Crystal & Symmetry & System & Theory & Result & lab value \\
\hline
PdSnZr & P6$_3$/mmc, #194 & - & PET-OMAD-S (machine-learned potential) & mean atomic volume 19 Å³/atom & PdSnZr (F-43m): volume = 21.05 Å³/atom (diffraction) \\
N$_2$OTi$_2$ & C2/m, #12 & - & GGA-PBEsol & mean atomic volume 11 Å³/atom & - \\
HfTiAl2 & P4/mmm & - & r²SCAN & density of electronic states g(E) within roughly 0.2 eV on either side of the Fermi level 0.718 states/eV per atom; average Fermi velocity 4.581 10⁵ m/s & - \\
Na$_2$O$_4$RbSb & I$\bar{4}$2m, #121 & (001) plane strained biaxially by +1% & r2SCAN+D3(BJ) & calculated bandgap energy 3.4 eV & - \\
PbSe$_3$Sr$_2$ & P$\bar{3}$m1, #164 & - & r²SCAN & calculated bandgap energy 2.1 eV & - \\
WAl & P4/nmm & - & HSE & mean atomic volume 15 Å³/atom & - \\
Ba$_2$N$_4$TiZr & P4mm, #99 & (001) plane strained biaxially by -1.2% & LDA & lowest ω$_{opt}$(Γ) (< 0 if imaginary) 78.86 cm^-1 & - \\
Te2SeSO8 & Cm & - & B1WC & calculated bandgap energy 4.2 eV & - \\